Crystal  Symmetry  Method  Calculated band gap [eV]  experiment
Cs₅BiO  Immm  HSE06 hybrid DFT  0.68  -
FeAl₂O₄  Imma  HSE06 hybrid DFT  3.15  -
MgInCl3  Pnma  HSE06 hybrid DFT  2.69  -
Pd4AuAl  Cmmm  r2SCAN meta-GGA  0.00  -
CrSeI  Cmcm  HSE06 hybrid DFT  0.92  -
AmCl5  P-1  HSE06 hybrid DFT  2.47  -
Rb2TlGaF6  Fm-3m  HSE06 hybrid DFT  5.69  -
Rb(H2SeO3)(HSeO3)  P212121  HSE06 hybrid DFT  5.63  optical gap = 4.84 eV (single crystal, 293 K, optical absorption edge)
Sr3In2As4  C2/c  HSE06 hybrid DFT  1.23  -
CaLaBiO  P4/nmm  HSE06 hybrid DFT  0.00  -
Sr₂CuO₂I₂  I4/mmm  HSE06 hybrid DFT  2.28  -
Rb2Cd2PuTe4  C2/m  HSE06 hybrid DFT  0.43  -
Bi2InO4Cl  P4/mmm  r2SCAN meta-GGA  2.01  -
HfZr₂Sn  P4/mmm  r2SCAN meta-GGA  0.00  -
Tl₄Bi₃InS₈  R-3m  r2SCAN+rVV10  0.60  -
In₂GaI₈  C2/m  HSE06 hybrid DFT  0.63  -
Li₂CuFeO₄  P2/m  HSE06 hybrid DFT  1.87  -
TiI₂Cl  Cmcm  r2SCAN+U+rVV10  1.49  -
C₁₀H₂₄Cl₃CuN  P-1  r2SCAN+rVV10  1.15  -
CdBrF  P2₁/m  HSE06 hybrid DFT  3.77  -
Ba₂CaSnTe₄  P2/m  HSE06 hybrid DFT  2.04  -
K₂Li₂NpSe₄  C2/m  HSE06 hybrid DFT  2.30  -
Zn2Mo3O8  P63mc  HSE06 hybrid DFT  2.92  band gap = 1.75 eV (polar hexagonal A2Mo3O8 (kamiokite type), single crystal, optical transmittance)
Ta₂PdSe₆  C2/m  HSE06 hybrid DFT  0.00  band gap = 0 eV (a metal, no gap)
Sr₂YWO₆  P2₁/c  HSE06 hybrid DFT  1.06  -
NbHPo₂  R3m  HSE06 hybrid DFT  1.04  -
Sr₆Sn₂NF  Fm-3m  HSE06 hybrid DFT  0.32  -
Li₄FeNbTe₂O₁₂  P1  r2SCAN+U  2.39  -
NaGa(SO₄)₂  C2/m  HSE06 hybrid DFT  6.57  -
TlHgO  C2/m  HSE06 hybrid DFT  0.96  -
Mg₂Rh₆C  Fm-3m  HSE06 hybrid DFT  0.00  -
BaSnN₂  I-42d  HSE06 hybrid DFT  2.51  -